First-principles data

CoCuAl2 (Pmn21, orthorhombic) | EAM (force field) (remark: doubtful: it relaxed to a cell whose proportions differ from the given one's by over 8%; without LO-TO splitting) | ω_max(Γ): 319 cm⁻¹
hexagonal sodium antimonide (P63/mmc, hexagonal), (0001) surface, t_film = 4.8 Å | SCAN (remark: doubtful: it includes the strain energy of another functional's geometry) | surface formation energy: 0.3 J/m²
ordered CuSe0.5Te0.5 (Pmm2, orthorhombic), neutral native Se interstitial, 32-atom host supercell | r2SCAN+D3(BJ) | maximum host-atom displacement: 0.432 Å
Ge2SSe (P21/m), sheet, 2 layers | HSE06@PBE | calculated VBM–CBM gap: 1.8 eV [expt.: bulk Ge2SSe (alloy, Pnma): band gap 1.38 eV (polarised absorption and photoreflectance)]
Ba2ZrTiO6 (Amm2, orthorhombic) | PBEsol | electron band mass: 0.66 mₑ
hexagonal molybdenum ditelluride | HSE06@PBE | calculated maximum gap around the Fermi energy: 1.094 eV | calculated HOMO-LUMO energy gap ΔEHL: 1.094 eV [expt.: band gap 0.88 eV (2H, 300 K, infrared measurement at ambient conditions)]
ZrBrCl (P4/nmm, tetragonal) | BLYP (remark: doubtful) | density of states within about 0.4 eV of the Fermi energy: 1.331 states/eV per atom
RhCo3Si4 (R3, rhombohedral), Ir-for-Rh substitution, +1.6% equibiaxial strain in (0001) ∥ cubic {111}, replacing 1 in every 4 | PBE | substitution energy E_sub: 0.3 eV